Simulation summary

Hg7S6Se in #44 was studied in PET-OMat-S (machine-learned potential), where its V/N equals 28 Å^3/atom.
Within DFT (PBE), Al7Te10 in R32 is found to have a V/N of 34 Å^3/atom.
hexagonal BN (+0.5% uniaxial strain along [1-100]) was studied in rev-vdW-DF2, where its V/N equals 9 Å^3/atom. Experimentally, unstrained BN (P63/mmc) has a volume of 9.04 Å³/atom (diffraction).
Within PET-MAD-S 1.6 (machine-learned potential), AgCu3Ni2Sn2 in #38 (+3% biaxial strain in the (010) plane) is found to have a V/N of 15 Å^3/atom.